First-principles data

PBEsol run on Cr2MnSb3 (P-3m1) finished: calculated band gap Eg = 0.00 eV
HSE06@PBE run on Ag3P7Pb (P21/m) finished: calculated band gap Eg = 1.23 eV
SCAN run on Al3BGa2N6 (P31m) finished: calculated band gap Eg = 3.83 eV
PBE0 run on cubic strontium tin oxide (Pm-3m), 4 GPa finished: calculated band gap Eg = 3.73 eV; vs lab value: SrSnO3 (Pnma) at ambient pressure: band gap = 4.1 eV
HSE06 run on Tl4C2TeSe (R3m) (remark: doubtful: the step to a band edge, which was taken from another method's bands, may not hold here) finished: calculated band gap Eg = 0.00 eV
HSE06 run on Hf3O8Sn (P-43m) finished: calculated band gap Eg = 5.46 eV
PBEsol run on cadmium pyrotantalate (Fd-3m) finished: calculated band gap Eg = 2.02 eV; vs lab value: band gap = 3.35 eV
PBE+U run on rutile-type cobalt difluoride finished: calculated band gap Eg = 3.84 eV